DFT results

[GGA-PBEsol] copper niobium sulfide (I-42m, #121): mass per unit volume = 4.712 g/cm³, mean distance to the closest neighbouring atom = 2.268 angstrom, a-axis length = 5.268 angstrom, c lattice constant = 10.46 angstrom, mean distance d_avg of the 4 nearest atoms from the Nb site = 2.311 angstrom
[r²SCAN] Li3Au (Fm-3m), -1.5% uniaxial strain along [001]: mass per unit volume = 5.915 g/cm³, mean distance to the closest neighbouring atom = 2.708 angstrom, minimum first-shell distance around Li = 2.708 angstrom, maximum first-shell Li–neighbour separation r_max = 2.708 angstrom, average strain perpendicular to the loading direction = 0.688 %
[r²SCAN] Al2Mo (P6/mmm, #191): mass per unit volume = 5.547 g/cm³, mean distance to the closest neighbouring atom = 2.586 angstrom, a-axis length = 4.388 angstrom, c lattice constant = 2.692 angstrom, mean distance d_avg of the 3 nearest atoms from the Al site = 2.533 angstrom
[GGA-PBEsol] Ba (Im-3m): mass per unit volume = 3.918 g/cm³, mean distance to the closest neighbouring atom = 4.229 angstrom, a-axis length = 4.883 angstrom, mean distance d_avg of the 8 nearest atoms from the Ba site = 4.229 angstrom; vs expt.: density 3594 kg/m³ (bcc), a = 5.02 Å (bcc, 298 K)
[GGA-PBEsol] In2Ni (I4/mcm): mass per unit volume = 8.833 g/cm³, mean distance to the closest neighbouring atom = 2.701 angstrom, a-axis length = 6.339 angstrom, c lattice constant = 5.395 angstrom, mean distance d_avg of the 15 nearest atoms from the In site = 3.145 angstrom
[r²SCAN] SnMgP (P4/nmm, #129): mass per unit volume = 4.257 g/cm³, mean distance to the closest neighbouring atom = 2.542 angstrom, a-axis length = 3.916 angstrom, c lattice constant = 8.853 angstrom, mean distance d_avg of the 6 nearest atoms from the Mg site = 2.901 angstrom
[GGA-PBEsol] WTa2N3 (P-62m, #189): mass per unit volume = 14.71 g/cm³, mean distance to the closest neighbouring atom = 2.047 angstrom, a-axis length = 5.153 angstrom, c lattice constant = 2.886 angstrom, mean distance d_avg of the 3 nearest atoms from the W site = 1.994 angstrom
[GGA-PBEsol] Sc3InN4 (Pm-3m): mass per unit volume = 5.482 g/cm³, mean distance to the closest neighbouring atom = 2.262 angstrom, a-axis length = 4.524 angstrom, average distance from Sc to its 6 nearest neighbors = 2.262 angstrom, average distance from In to its 6 nearest neighbors = 2.262 angstrom
[GGA-PBEsol] rock-salt strontium selenide: mass per unit volume = 4.652 g/cm³, mean distance to the closest neighbouring atom = 3.098 angstrom, a-axis length = 6.196 angstrom, mean distance d_avg of the 6 nearest atoms from the Se site = 3.098 angstrom; vs expt.: density 4.53 g/cm³ (NaCl type, calculated (X-ray) density), a = 6.234 Å (rock-salt (B1))
[GGA-PBEsol] LiCoSe2 (R-3m): mass per unit volume = 5.676 g/cm³, mean distance to the closest neighbouring atom = 2.465 angstrom, a-axis length = 3.548 angstrom, c lattice constant = 18.02 angstrom, mean distance d_avg of the 6 nearest atoms from the Se site = 2.551 angstrom
[GGA-PBEsol] antiperovskite InNi3N: mass per unit volume = 9.080 g/cm³, mean distance to the closest neighbouring atom = 2.068 angstrom, a-axis length = 3.820 angstrom, mean distance d_avg of the 2 nearest atoms from the Ni site = 1.910 angstrom; vs expt.: a = 3.845 Å (powder diffraction)
[GGA-PBEsol] NbZrC2 (P4/mmm, #123): mass per unit volume = 7.325 g/cm³, mean distance to the closest neighbouring atom = 2.270 angstrom, average distance from Zr to its 6 nearest neighbors = 2.276 angstrom, average distance from Nb to its 6 nearest neighbors = 2.276 angstrom
[GGA-PBEsol] potassium peroxide (P63/mmc, #194): mass per unit volume = 2.588 g/cm³, mean distance to the closest neighbouring atom = 2.127 angstrom, a-axis length = 4.280 angstrom, c lattice constant = 8.911 angstrom, mean distance d_avg of the 6 nearest atoms from the K site = 2.730 angstrom; vs expt.: KO (Cmce): density 2.4 g/cm³
[GGA-PBEsol] ordered BeSe0.125S0.875 (F-43m, #216): mass per unit volume = 2.686 g/cm³, mean distance to the closest neighbouring atom = 2.102 angstrom, a-axis length = 9.757 angstrom, average distance from Se to its 4 nearest neighbors = 2.175 angstrom, average distance from S to its 4 nearest neighbors = 2.104 angstrom
[GGA-PBEsol] ordered Zn0.75Cd0.25S (P-43m, #215): mass per unit volume = 4.415 g/cm³, mean distance to the closest neighbouring atom = 2.354 angstrom, a-axis length = 5.477 angstrom, average distance from Zn to its 4 nearest neighbors = 2.335 angstrom, average distance from Cd to its 4 nearest neighbors = 2.491 angstrom
[GGA-PBEsol] zinc-blende ZnSe (F-43m), -0.75% biaxial strain in the (001) plane: mass per unit volume = 5.383 g/cm³, mean distance to the closest neighbouring atom = 2.436 angstrom, minimum first-shell distance around Se = 2.436 angstrom, maximum first-shell Se–neighbour separation r_max = 2.436 angstrom, relative change in the (001) interplanar spacing = 0.891 %; vs expt.: unstrained ZnSe (F-43m): density 5.26 g/cm³ (theoretical density)
[r²SCAN] NbN (Fm-3m): mass per unit volume = 8.276 g/cm³, mean distance to the closest neighbouring atom = 2.205 angstrom, a-axis length = 4.411 angstrom, shortest distance between niobium and a neighbouring atom = 2.205 angstrom; vs expt.: density 8.4 g/cm³ (fcc, 298 K), a = 4.37 Å (NaCl type)
[GGA-PBEsol] hcp yttrium: mass per unit volume = 4.722 g/cm³, mean distance to the closest neighbouring atom = 3.482 angstrom, a-axis length = 3.593 angstrom, c lattice constant = 5.593 angstrom, mean distance d_avg of the 12 nearest atoms from the Y site = 3.537 angstrom; vs expt.: density 4.47 g/cm³ (hcp, 298 K), a = 3.636, c = 5.761 Å (hcp)
[GGA-PBEsol] zinc-blende boron phosphide (F-43m, #216), biaxially strained by +1.2% in the (001) plane: mass per unit volume = 2.946 g/cm³, mean distance to the closest neighbouring atom = 1.970 angstrom, minimum first-shell distance around B = 1.970 angstrom, maximum first-shell B–neighbour separation r_max = 1.970 angstrom, relative change in the (001) interplanar spacing = -0.568 %; vs expt.: unstrained BP (cubic, F-43m): density 2.97 g/cm³
[GGA-PBEsol] AlCoRhTa (P4mm, #99): mass per unit volume = 11.47 g/cm³, mean distance to the closest neighbouring atom = 2.534 angstrom, a-axis length = 2.830 angstrom, c lattice constant = 6.684 angstrom, mean distance d_avg of the 14 nearest atoms from the Ta site = 2.833 angstrom
[r²SCAN] TlLuSe2 (R-3m, #166): mass per unit volume = 7.942 g/cm³, mean distance to the closest neighbouring atom = 2.948 angstrom, a-axis length = 4.088 angstrom, c lattice constant = 23.28 angstrom, mean distance d_avg of the 6 nearest atoms from the Lu site = 2.826 angstrom; vs expt.: a = 4.066, c = 23.177 Å (powder XRD)
[GGA-PBEsol] ordered Sr0.5Ca0.5WO4 (I-4, #82): mass per unit volume = 6.308 g/cm³, mean distance to the closest neighbouring atom = 1.915 angstrom, a-axis length = 5.331 angstrom, c lattice constant = 11.55 angstrom, average distance from Ca to its 8 nearest neighbors = 2.479 angstrom, average distance from Sr to its 8 nearest neighbors = 2.538 angstrom
[GGA-PBEsol] ordered Rb0.75Na0.25Br (Pm-3m, #221): mass per unit volume = 3.322 g/cm³, mean distance to the closest neighbouring atom = 3.345 angstrom, a-axis length = 6.690 angstrom, average distance from Na to its 6 nearest neighbors = 3.345 angstrom, average distance from Rb to its 6 nearest neighbors = 3.345 angstrom
[GGA-PBEsol] ordered Sc0.75Al0.25N (Imm2, #44): mass per unit volume = 3.663 g/cm³, mean distance to the closest neighbouring atom = 2.043 angstrom, a-axis length = 3.566 angstrom, length of lattice vector b = 8.800 angstrom, c lattice constant = 6.294 angstrom, average distance from Al to its 4 nearest neighbors = 2.053 angstrom